DFT results

1. WGeSi (space group No. 107): PET-OMAD-S (machine-learned potential) G_Hill 152.8 GPa, modulus of elasticity (Hill average) 365.1 GPa, single-crystal elastic constant C11 362.7 GPa, single-crystal elastic constant C12 119.4 GPa, single-crystal elastic constant C13 96.08 GPa, single-crystal elastic constant C33 451.8 GPa
2. B₆N₃Sb₂P (space group No. 157): r2SCAN+SOC E_f 0.5 eV per atom
3. TiLaKO₄ (space group No. 129), (100) slab, d_slab = 5.7 Å: LDA (remark: doubtful: it includes the strain energy of another functional's geometry) surface formation energy 1.2 J/m²
4. zinc-blende ZnO, (110) slab, d_slab = 8.2 Å: Tersoff (force field) surface formation energy 0.6 J/m²
5. matlockite-type BiOCl: PBE+D3(BJ) average volume per atom 19 Å3/atom [lab value: volume = 18.59 Å³/atom (diffraction)]
6. Ge₂CO₂ (space group No. 119), two-dimensional crystal, 2L: HSE06@PBE calculated band gap Eg 2.9 eV
7. ScGdSi₂ (space group No. 38): PBE average volume per atom 20 Å3/atom
8. ZrHf, (11-20) surface slab, approx. thickness 10 Å, Li instead of the outermost Hf: PBE WF 3.1 eV
9. AlIn₄Sb₂As₃ (space group No. 5): PBE formation energy referenced to the I-4 phases of In₄AlSb₅ and In₄AlAs₅ 13.34 meV atom⁻¹
10. Pt₃S₂Se₄ (space group No. 12): rev-vdW-DF2 a 12.01 Å, b-axis lattice constant 3.708 Å, lattice constant c 8.178 Å, volumetric mass density 8.855 g/cm3, average nearest-neighbor distance 2.463 Å, β angle of the conventional unit cell 96.10 °
11. TiGeSi (space group No. 43), (010) slab, d_slab = 4.3 Å: WC (remark: doubtful: it includes the strain energy of another functional's geometry) surface formation energy 1.7 J/m²
12. andalusite (Al₂SiO₅), zinc substituting for aluminum (ZnAl) (6-fold site), sublattice concentration 1/8: SevenNet-0 (machine-learned potential) ΔE_sub 5.3 eV
13. NbWCN (space group Cm): CHGNet 0.3.0 (machine-learned potential) average volume per atom 11 Å3/atom
14. W (space group No. 229): WC density of states N(E) averaged over approximately EF ± 0.2 eV 0.467 states/eV per atom, mean magnitude of the group velocity on the Fermi surface 8.270 10⁵ m/s
15. monoclinic WNiO₄, (001) slab, d_slab = 9.9 Å: PBE+U maximum atom-resolved spin moment 1.785 Bohr magnetons
16. Cu₂Cd (space group No. 139), (110) slab, d_slab = 8.7 Å: PBE WF 4.5 eV
17. L12 Pt3Zn (space group Pm-3m): LDA (VWN) density of states N(E) averaged over approximately EF ± 0.2 eV 0.901 states/eV per atom
18. Zn₅CdS₄TeSe (space group No. 8): Stillinger-Weber (force field) average volume per atom 23 Å3/atom
19. MoW₂Si₆ (space group No. 12), arsenic substituting for silicon (AsSi) (next to 3 Mo, 5 Si and 2 W), sublattice concentration 1/18: PBE a 8.530 Å, b-axis lattice constant 3.238 Å, lattice constant c 9.703 Å, ⟨d⟩ from the doped site to its 10 NNs 2.668 Å, ΔV_atom/V_atom 0.964 %
20. Co₂LaGeSi (space group No. 107): PET-OMAD-S (machine-learned potential) average volume per atom 16 Å3/atom
21. TiZrN₂ (space group No. 166), neutral titanium monovacancy (VTi), supercell size: 32 atoms: r²SCAN density of states N(E) averaged over approximately EF ± 0.4 eV 0.326 states/eV per atom
22. SiGe (space group No. 15), (001) slab, slab thickness 11.1 Å, H-passivated: AM05 IP 4.7 eV
23. Zr3PtSeS7, sheet: PBEsol electron affinity 5.5 eV
24. Ti₅Te₄ (space group No. 87), neutral titanium self-interstitial (Tiᵢ), 27-atom cell, Te-rich growth conditions: PBE defect formation energy 2.9 eV
25. infinite-layer CuCaO₂, strontium substituting for calcium (SrCa), sublattice concentration 1/8: PBE a 3.891 Å, lattice constant c 3.248 Å, ⟨d⟩ from the doped site to its 8 NNs 2.601 Å, ΔV_atom/V_atom 1.611 %
26. CsKBr2 (space group R-3m), (11-20) surface, 7.5 Å film: PBE IP 5.2 eV
27. MoW₃Se₄Te₄ (space group No. 6), neutral tellurium monovacancy (VTe) (site 2 of 4), 24-atom simulation cell, with respect to the elemental phases: optB88-vdW (remark: doubtful: it includes the strain energy of another functional's geometry) defect formation energy 2.6 eV
28. InScYN₃ (space group No. 156), (11-20) slab, d_slab = 10.1 Å: BLYP electron affinity 2.2 eV
29. Ni3Sn4 (space group C2/m), (110) surface, 7.8 Å film: MACE-MPA-0 (machine-learned potential) surface formation energy 1.0 J/m²
30. LaSbTe (space group No. 129), (100) slab, d_slab = 10.9 Å: LDA (remark: doubtful) density of states N(E) averaged over approximately EF ± 0.2 eV 0.454 states/eV per atom
31. Sc₂YN₃ (space group No. 12), (010) slab, d_slab = 9.9 Å: PBE0 IP 3.7 eV
32. Al₅P₃As₂ (space group No. 160): PET-OMat-S+D3(BJ) (machine-learned potential) single-crystal elastic constant C44 38.33 GPa